First-principles data

Compound; Space group; Case; lab value; Method; Remark; Result
ZrMoS3Te; P3m1; -; -; rVV10; -; "C33 50.47 GPa; C44 8.06 GPa; Poisson's ratio νH in the Hill approximation 0.302"
BaS2; No. 71; biaxially strained by +2.4% in the (010) plane; unstrained BaS2 (C2/c): volume = 29.04 Å³/atom (diffraction); HSE; -; volume per atom 31.4 A^3/atom
SrAg2S2; I41/amd; -; -; LAK; -; directionally averaged hole effective mass (harmonic mean) 0.572 m_e
Al3CoSc3SiGe; No. 174; -; -; HSE; -; bulk modulus B 113 GPa
IrNaSe2; No. 166; -; -; r²SCAN; -; ΔEf -0.73 eV per atom
rock salt GaP; -; -; GaP (F-43m): volume = 20.24 Å³/atom (diffraction); MACE-MPA-0 (machine-learned potential); -; volume per atom 16.8 A^3/atom
La2PdIrMg4; Amm2; -; -; PET-OMAD-S (machine-learned potential); -; "arithmetic mean of the Voigt and Reuss shear moduli 23.36 GPa; aggregate Young's modulus Y (VRH) 62.04 GPa; Poisson's ratio νH in the Hill approximation 0.328; polycrystalline longitudinal sound velocity 3.859 km s⁻¹; transverse sound velocity vt of the polycrystalline aggregate 1.952 km s⁻¹; Debye characteristic temperature from elastic data 229.7 K"
In2AsAlSb4; No. 6; -; -; HSE; -; density of electronic states g(E) within roughly 0.2 eV on either side of the Fermi level 0.033 states/eV per atom
GaSb2BAs4; No. 156; -; -; r²SCAN; -; ΔEf 0.17 eV per atom
TlCu3O2; P2; at 20 GPa; -; r²SCAN; doubtful: two programs disagree under PBEsol; "d_min(Tl–first shell) 2.665 Å; d_max from Tl to its first coordination shell 2.704 Å"
AlZn2Au3; No. 65; under 2.5 GPa; -; PET-OMat-S (machine-learned potential); without LO-TO splitting; highest optical phonon frequency at Γ 252 cm^-1
TaPd2; Immm; -; -; optB88-vdW; -; softest optical mode frequency at q = 0 (negative if unstable) 114.7 cm^-1
Ca3SiO; Imma; +2% biaxial strain in the (001) plane, other dimensions held; -; PET-MAD-S 1.6 (machine-learned potential); -; softest optical mode frequency at q = 0 (negative if unstable) -34.80 cm^-1
Pb2BaS3; No. 164; -; -; GGA-PBEsol; -; computed band gap 1.09 eV
ZnAu4; No. 139; -; -; LDA; -; ΔEf -0.12 eV per atom
Ni2Y; No. 227; -; -; GGA-PBEsol; -; computed band gap 0.00 eV
AlYTe3; No. 11; -; -; LDA; doubtful; effective mass of electrons 0.38 m_e
PtRh; No. 123; -; -; vdW-DF-cx; without LO-TO splitting; highest optical phonon frequency at Γ 224 cm^-1
ZnLa2Ca; No. 123; -; -; GGA-PBEsol; -; volume per atom 31.4 A^3/atom
ZnCd4S3Se2; No. 160; -; -; PET-OMAD-S (machine-learned potential); -; bulk modulus B 58 GPa
PbTl2ICl3; No. 8; -; -; AM05; -; ΔEf -0.93 eV per atom
Au2CaSiSTe3; No. 8; -; -; PET-OMat-S (machine-learned potential); -; softest optical mode frequency at q = 0 (negative if unstable) 17.96 cm^-1
HfRu3B; Pm-3m; -; -; GGA-PBEsol; -; ΔEf -0.46 eV per atom
Hg3S2Se; Immm; on the lattice of Cd3S2Se; -; r²SCAN; without LO-TO splitting; highest optical phonon frequency at Γ 226 cm^-1